{"compound": "tetragonal YLuV2O8", "space_group": "I-4m2", "method": "r²SCAN+D3(BJ)-ATM", "V/N [A^3/atom]": 12.9}
{"compound": "trigonal Al2B6N5P3", "space_group": "P3m1", "method": "GFN1-xTB (tight binding)", "V/N [A^3/atom]": 9.7}
{"compound": "K2CaCdBiSb", "space_group": "I212121", "method": "PET-MAD-S 1.6 (machine-learned potential)", "V/N [A^3/atom]": 35.6}
{"compound": "monoclinic Sn4SiGe3", "space_group": "Cm", "method": "r2SCAN", "V/N [A^3/atom]": 28.3}
{"compound": "RuCo2Ni2", "space_group": "R-3m", "system": "-0.8% biaxial strain in the (0001) plane", "method": "MACE-MPA-0 (machine-learned potential)", "V/N [A^3/atom]": 11.7}
{"compound": "rhombohedral AgInSe2", "space_group": "R-3m", "method": "r²SCAN+D4", "V/N [A^3/atom]": 22.3, "expt.": "AgInSe2 (I-42d): volume 27.00 Å³/atom (diffraction)"}
{"compound": "AuBiAs", "space_group": "P3m1", "method": "HSE06", "V/N [A^3/atom]": 23.4}
{"compound": "trigonal In2Al2NP3", "space_group": "P3m1", "method": "r2SCAN", "V/N [A^3/atom]": 20.5}
{"compound": "trigonal Co2In2Ge", "space_group": "P-3m1", "method": "PBEsol", "V/N [A^3/atom]": 15.7}
{"compound": "tetragonal Mg2Y3Li", "space_group": "P4/mmm", "method": "rMS-RPBEl", "V/N [A^3/atom]": 27.8}
{"compound": "La2PdZn2", "space_group": "C2/m", "method": "SG4", "V/N [A^3/atom]": 22.0}
{"compound": "tetragonal Rh3NiAl2", "space_group": "P4/mmm", "method": "r2SCAN", "V/N [A^3/atom]": 13.0}